orthorhombic SrBe2Si2O7 (Pmn21) / PBEsol / volume: 10.6 Å³ per atom
rhombohedral In3Te2Se2 (R-3m) / r2SCAN+rVV10 / volume: 27.9 Å³ per atom
rhombohedral Mg2PtTe (R-3m) / r2SCAN+rVV10 / volume: 22.0 Å³ per atom
Zn3In2S4 (P-4m2) / r2SCAN+rVV10 / volume: 21.6 Å³ per atom
trigonal TaSeS (P3m1) / r2SCAN+D4 / volume: 21.3 Å³ per atom
trigonal Ba2ThAs2 (P-3m1) / PBEsol / volume: 37.6 Å³ per atom
tetragonal K4OBr2 (I4/mmm) / rev-vdW-DF2 / volume: 30.8 Å³ per atom; vs experimental value: volume 31.25 Å³/atom (diffraction)
rhombohedral Ca3Sn4Se7 (R-3m) / r2SCAN+rVV10 / volume: 26.8 Å³ per atom
triclinic K2H2TeO5 (P-1) / r2SCAN / volume: 14.0 Å³ per atom
rhombohedral ScGaS2 (R-3m) / HSE06+D3 / volume: 20.0 Å³ per atom
monoclinic K2ZrO2(O2) (C2/c) / r2SCAN / volume: 16.7 Å³ per atom
tetragonal AlSnTaO6 (P42nm) / r2SCAN+rVV10 / volume: 10.8 Å³ per atom
TmIr2P2 (P4/nmm) / r2SCAN / volume: 15.8 Å³ per atom
Ir3Zn2B2 (P-4m2) / r2SCAN / volume: 12.2 Å³ per atom
tetragonal CsSrSb (P4/nmm) / r2SCAN+rVV10 / volume: 47.2 Å³ per atom
rhombohedral Sc6WO12 (R-3) / HSE06 / volume: 11.3 Å³ per atom; vs experimental value: volume 11.66 Å³/atom (diffraction)
tetragonal NdRuSi (P4/nmm) / r2SCAN / volume: 20.6 Å³ per atom; vs experimental value: volume 19.98 Å³/atom (diffraction)
tetragonal BaCaPd (P4/nmm) / r2SCAN / volume: 33.1 Å³ per atom
orthorhombic ErBiO3 (Pnma) / r2SCAN / volume: 15.3 Å³ per atom
trigonal Cs3BiV2O8 (P-3m1) / BEEF-vdW / volume: 20.9 Å³ per atom
rhombohedral Al6C3N2 (R-3m) / r2SCAN / volume: 11.2 Å³ per atom; vs experimental value: volume 11.08 Å³/atom (diffraction)
triclinic Y4Ni4H (P1), spin polarization neglected / r2SCAN / volume: 18.2 Å³ per atom
MnCo5Ge2 (P4/mmm) / r2SCAN / volume: 11.5 Å³ per atom
monoclinic K4Tl16U5O25 (Cm) / PBEsol / volume: 19.2 Å³ per atom